DFT results

## In3Al3P5Sb in #156
DFT (PBEsol) results
average volume per atom: 24 Å^3/atom

## ZrRuFeSn in #216
DFT (r2SCAN) results
average volume per atom: 16 Å^3/atom

## Lu2Si2Se7 in #12
DFT (PBEsol) results
average volume per atom: 27 Å^3/atom

## C6H10Cl4N4Pd in #2, at 1.5 GPa
HSE06+D3 results
average volume per atom: 12 Å^3/atom

## V3Ag in Pm-3m, at 5 GPa
r²SCAN+rVV10 results
average volume per atom: 14 Å^3/atom

## V2InN in P63/mmc
DFT (PBEsol) results
average volume per atom: 13 Å^3/atom

## MgGa2Se3Te in C2
DFT (PBEsol) results
average volume per atom: 27 Å^3/atom

## Cs3RbCl4 in Im-3m
DFT (LDA) results
average volume per atom: 30 Å^3/atom

## CaZrO3 in #167
DFT (PBEsol) results
average volume per atom: 13 Å^3/atom
observed: CaZrO3 (Pm-3m): volume 12.99 Å³/atom (diffraction)

## ordered Mg0.2Zn0.8S0.6Se0.4 in #160
DFT (PBEsol) results
average volume per atom: 21 Å^3/atom

## kesterite-type Cu2ZnGeS4, -3% [110] uniaxial strain
DFT (PBEsol) results
average volume per atom: 18 Å^3/atom

## In6N4PAs in #156
DFT (PBEsol) results
average volume per atom: 19 Å^3/atom

## Nb2Mn3Al in #65
DFT (PBEsol) results
average volume per atom: 13 Å^3/atom

## TaP in #109, -1.5% equibiaxial strain in (100)
DFT (r2SCAN) results
average volume per atom: 15 Å^3/atom

## wurtzite ZnS in P63mc
DFT (PBEsol) results
average volume per atom: 19 Å^3/atom
observed: volume 19.81 Å³/atom (diffraction)

## V2CO in #194
MACE-MPA-0 (machine-learned potential) results
average volume per atom: 11 Å^3/atom

## PbSnTe2 in #123
PET-OMat-S (machine-learned potential) results
average volume per atom: 34 Å^3/atom

## Ta4MoSSe9 in R3m, +2.4% biaxial strain in the (0001) plane
r²SCAN+rVV10 results
average volume per atom: 22 Å^3/atom

## Ta2Nb4As3Bi3 in #8, +1.5% equibiaxial strain in (100)
DFT (PBEsol) results
average volume per atom: 20 Å^3/atom

## Co6GaAl5 in Cmmm, -0.5% biaxial strain in the (001) plane
DFT (PBEsol) results
average volume per atom: 11 Å^3/atom

## TaRhCoZn in F-43m, +2.4% biaxial strain in the (110) plane
WC results
average volume per atom: 14 Å^3/atom

## La2Y3LuO9 in #156, -1.6% equibiaxial strain in (10-10)
DFT (r2SCAN) results
average volume per atom: 14 Å^3/atom

## Ti4WCo in #65
MACE-MPA-0 (machine-learned potential) results
average volume per atom: 15 Å^3/atom

## HRhS2 in #31, +0.8% equibiaxial strain in (010)
DFT (LDA) results
average volume per atom: 15 Å^3/atom